Calculated properties

Q: What does rev-vdW-DF2 give for AlGaS2Se in Cmc21?
A: The CBM effective mass is 0.41 m₀.

Task: estimate the GGA-PBEsol result for ZnAgTe2 in Fdd2.
Answer: cell volume per atom 28.8 Å^3/atom

Q: What does LDA give for rock-salt VN in Fm-3m?
A: The cell volume per atom is 8.3 Å^3/atom.
In the lab, VN (Fm-3m) shows a volume of 8.79 Å³/atom (diffraction).

Task: estimate the PET-OMAD-S (machine-learned potential) result for In3ZnRh2Y3 in P-62m.
Answer: elastic tensor component C44 54.54 GPa, isotropic Poisson ratio (VRH) 0.319, isotropic aggregate VP 4.214 km s⁻¹, polycrystalline shear wave velocity 2.170 km s⁻¹ and Debye characteristic temperature from elastic data 263.2 K

Q: What does vdW-DF-C09 give for Tl3AlNi6Y2 in C2/m?
A: The density of states N(E) averaged over approximately EF ± 0.4 eV is 0.878 states/eV per atom.

Task: estimate the HSE06 result for CdMg3N2O in P4/mmm.
Answer: CBM effective mass 0.37 m₀

Task: estimate the r²SCAN result for AlSc2YN4 in Cm.
Answer: CBM effective mass 0.31 m₀

Task: estimate the GGA-PBEsol result for NiPtGe2 in Pm (+2.4% equibiaxial strain in (100)).
Answer: cell volume per atom 15.0 Å^3/atom